Calculated properties

SCAN+rVV10 run on BS [R3m] finished: volume per atom = 13.7 Å³ per atom
r²SCAN run on Sn5C4Si3 [P3m1] finished: volume per atom = 17.9 Å³ per atom
vdW-DF-cx run on Rb2CaMgAs2 [P-4m2] finished: volume per atom = 31.3 Å³ per atom
r²SCAN run on PdNi2AgSn2 [Cmmm] finished: volume per atom = 17.8 Å³ per atom
r²SCAN run on YRuCoB2 [I-4m2] finished: volume per atom = 13.1 Å³ per atom
HSE run on Sn2SSe [I4_1/amd] finished: volume per atom = 25.8 Å³ per atom
rigid-ion Morse (force field) run on NiAs-type BaO, +1.2% axial strain in the [1-100] direction finished: volume per atom = 21.0 Å³ per atom
r²SCAN run on Ba2SrH3O3Br3 [R3] finished: volume per atom = 21.2 Å³ per atom
HISS run on Al2Sn2Se3S [Fmm2] finished: volume per atom = 25.7 Å³ per atom
GGA-PBEsol run on B3N2P [Imm2], +1.2% isotropic strain within the (100) plane finished: volume per atom = 7.8 Å³ per atom
CHGNet 0.3.0 (machine-learned potential) run on K2PdO2 [Immm] finished: volume per atom = 17.0 Å³ per atom
SCAN+rVV10 run on GaAlP2 [R3m] finished: volume per atom = 20.2 Å³ per atom
PET-OMat-S (machine-learned potential) run on zincblende BeTe, -1.5% axial strain in the [110] direction finished: volume per atom = 22.5 Å³ per atom
HISS run on MoZn2Al [P4/mmm] finished: volume per atom = 14.2 Å³ per atom
r²SCAN+D3(BJ) run on Bi3SbTe6 [Cm] finished: volume per atom = 35.1 Å³ per atom
r²SCAN run on K2RbPS4 [I-42m] finished: volume per atom = 31.3 Å³ per atom
HSE run on Ta3NbMo2 [P4/mmm] finished: volume per atom = 17.0 Å³ per atom
HSE run on BaFe2O6 [P-31m] (remark: not the ground state) finished: volume per atom = 13.3 Å³ per atom
PET-OMAD-S (machine-learned potential) run on AgAlSe2 [P3m1] finished: volume per atom = 20.9 Å³ per atom [measured: AgAlSe2 (I-42d): volume 23.83 Å³/atom (diffraction)]
CHGNet 0.3.0 (machine-learned potential) run on ZrTaSi2O7 [C2] finished: volume per atom = 12.1 Å³ per atom
GGA-PBEsol run on MnGa2S3O [P1] finished: volume per atom = 19.0 Å³ per atom
LDA run on ScInS3 [R3c] finished: volume per atom = 20.8 Å³ per atom
HSE run on AgCNS [Pnnm], -0.75% isotropic strain within the (001) plane finished: volume per atom = 21.9 Å³ per atom [measured: unstrained AgCNS (Pnnm): volume 20.16 Å³/atom (diffraction)]
SevenNet-0 (machine-learned potential) run on CuAl2Se3I [Cm], P = 4 GPa finished: volume per atom = 23.8 Å³ per atom